DFT results

## HT-LiCoO2, +3% (0001) biaxial strain
vdW-DF2 results
energy relative to the unstrained cell: 17.17 meV/atom
mean in-plane stress, positive in tension: 9.940 GPa

## Sn2Ge2SSe7 [Cm]
PET-MAD-S 1.6+D3(BJ) (machine-learned potential) results
lowest optical phonon at the zone centre (negative if imaginary): 23.78 cm⁻¹

## 2H-BaMnO3 [#194]
DFT-LDA results
lowest optical phonon at the zone centre (negative if imaginary): 74.83 cm⁻¹

## wurtzite GaSb, +1.2% strain applied along the [11-20] axis
DFT (PBEsol) results
volume: 29 Å³/atom

## CSi3 [R3m], -2.4% biaxial strain in the (0001) plane
MACE-MPA-0 (machine-learned potential) results
energy relative to the unstrained cell: 4.352 meV/atom
mean in-plane stress, positive in tension: -1.686 GPa

## BiSbSe2Te, freestanding sheet
PW91 results
theoretical band gap: 0.8 eV

## PdFe2 [#164]
r2SCAN meta-GGA results
theoretical band gap: 0.0 eV

## YTaBr2Cl6 [#1], +1% strain applied along the [001] axis
PBE+D3(BJ) results
remark: doubtful
mean electron effective mass: 2.23 m_e

## SnSi9 [I-4]
GFN1-xTB (tight binding) results
remark: doubtful
mean electron effective mass: 0.41 m_e

## ZrPtS2Se2 [#164], +6.75% shear, axes [1-100] and [11-20]
r2SCAN+D3(BJ) results
theoretical band gap: 0.0 eV

## NaFeO2 [#166]
DFT-LDA results
volume: 9 Å³/atom
expt.: NaFeO2 (Pna21): volume = 13.60 Å³/atom (diffraction)

## WSeTe [#186]
optB88-vdW results
volume: 24 Å³/atom

## LaLuO3 [#156], +1.5% (0001) biaxial strain
GW (G0W0 from PBE) results
remark: doubtful: the result may have an error that comes from the set-up or the analysis
theoretical smallest direct gap: 5.480 eV
expt.: unstrained LaLuO3 (perovskite, Pnma): optical gap = 5.6 eV

## ε-FeSi [#198], under 16 GPa pressure
r2SCAN meta-GGA results
theoretical band gap: 0.3 eV
expt.: FeSi (B20, P213) at ambient pressure: band gap = 0.05 eV (at low temperature, approximate)

## NbSiC2 [P3m1]
DFT (PBE) results
volume: 12 Å³/atom

## rock-salt YS
DFT (PBE) results
lattice constant a: 5.528 Å
density: 4.756 g/cm³
mean distance to the nearest neighbour: 2.764 Å
expt.: a = 5.489 Å (powder X-ray diffraction), density = 4.83 g/cm³

## MgCdIn4S8 [#216]
r2SCAN meta-GGA results
volume: 23 Å³/atom

## Ga2AlSb3 [#8]
DFT (PBEsol) results
volume: 29 Å³/atom

## InAl5P6 [Cm]
PET-OMAD-S (machine-learned potential) results
lowest optical phonon at the zone centre (negative if imaginary): 56.27 cm⁻¹

## MnHg [P4/mmm], on the lattice of PdHg
DFT (PBE) results
longitudinal speed of sound in a polycrystal: 3.218 km/s
transverse speed of sound in a polycrystal: 1.554 km/s
elastic Debye temperature: 197.6 K

## Pb2SnTiO6 [P4mm]
DFT (PBE) results
hole mass (harmonic mean over directions): 0.644 m_e
shear modulus (Hill average): 34.75 GPa
Young's modulus (Hill average): 91.72 GPa
elastic constant C11: 236.6 GPa
elastic constant C12: 64.68 GPa

## AgBiO2 [#12]
DFT (PBEsol) results
density: 8.068 g/cm³
mean distance to the nearest neighbour: 2.066 Å
lattice constant a: 12.39 Å
lattice constant b: 3.540 Å
lattice constant c: 6.614 Å
β of the conventional cell: 98.26 °

## NaCuCr2F8 [#71]
PET-OMat-S (machine-learned potential) results
shear modulus (Hill average): 21.00 GPa
Young's modulus (Hill average): 55.53 GPa

## Ba2TiSnO6 [#123]
HSE06 hybrid DFT results
theoretical smallest direct gap: 3.454 eV